LDA gives InN a GH of 55.33 GPa, a polycrystalline Young's modulus (Hill) of 147.4 GPa, an elastic stiffness constant C11 of 226.4 GPa, an elastic stiffness constant C12 of 118.0 GPa, an elastic stiffness constant C13 of 96.28 GPa and an elastic stiffness constant C33 of 238.8 GPa. Measurements on it find a C12 of 104 GPa (wurtzite, 300 K). Measurements on InN (P63mc) find a C11 of 225 GPa (film, grazing-incidence inelastic x-ray scattering), a C13 of 108 GPa (film, grazing-incidence inelastic x-ray scattering) and a C33 of 265 GPa (film, grazing-incidence inelastic x-ray scattering). MACE-MPA-0 (machine-learned potential) predicts that K5Sr2As3 (space group I4/mmm) has a GH of 10.59 GPa, a polycrystalline Young's modulus (Hill) of 26.59 GPa, an elastic stiffness constant C11 of 32.37 GPa, an elastic stiffness constant C12 of 17.17 GPa, an elastic stiffness constant C13 of 9.11 GPa and an elastic stiffness constant C33 of 29.31 GPa. PET-OMAD-S (machine-learned potential) gives Cd4BeSe2Te3 (space group Imm2) a GH of 16.68 GPa, a polycrystalline Young's modulus (Hill) of 44.78 GPa, a VRH Poisson's ratio of 0.343, a longitudinal sound velocity vl (polycrystalline) of 3.499 km/s, a transverse acoustic velocity vT in polycrystalline form of 1.712 km/s and a θD from elastic constants of 186.0 K. LDA predicts that CdSiN₂ (space group R3m, no. 160) has a GH of 61.07 GPa, a polycrystalline Young's modulus (Hill) of 162.5 GPa, an elastic stiffness constant C11 of 227.2 GPa, an elastic stiffness constant C12 of 104.0 GPa, an elastic stiffness constant C13 of 105.9 GPa and an elastic stiffness constant C33 of 394.1 GPa. PET-OMAD-S (machine-learned potential) predicts that Ag₁₁CuSn₄ (space group Fmm2, no. 42) has a GH of 26.52 GPa, a polycrystalline Young's modulus (Hill) of 72.66 GPa, a VRH Poisson's ratio of 0.370, a longitudinal sound velocity vl (polycrystalline) of 3.569 km/s, a transverse acoustic velocity vT in polycrystalline form of 1.623 km/s and a θD from elastic constants of 208.7 K. SevenNet-0+D3(BJ) (machine-learned potential) gives LiInBr₄ (space group Cmmm, no. 65) a GH of 9.59 GPa, a polycrystalline Young's modulus (Hill) of 25.04 GPa and a VRH Poisson's ratio of 0.305. PBEsol predicts that Cd₃HgS₄ (space group P4̄3m, no. 215) has a GH of 17.24 GPa, a polycrystalline Young's modulus (Hill) of 47.33 GPa, an elastic stiffness constant C11 of 74.36 GPa, an elastic stiffness constant C12 of 55.55 GPa and an elastic stiffness constant C44 of 25.85 GPa. PBEsol gives anatase TiO₂ a GH of 57.89 GPa, a polycrystalline Young's modulus (Hill) of 157.8 GPa, a total energy with respect to the C2/c structure of -124.2 meV per atom, a VRH Poisson's ratio of 0.363 and a longitudinal sound velocity vl (polycrystalline) of 8.293 km/s. When TiO2 (phase not stated) is measured, the shear modulus is 111.5 GPa (ceramic, pore-free) and the Poisson's ratio is 0.28 (polycrystal, 298 K). When TiO2 (rutile, P42/mnm) is measured, the Young's modulus is 290 GPa and the longitudinal speed of sound is 9400 m/s (average value).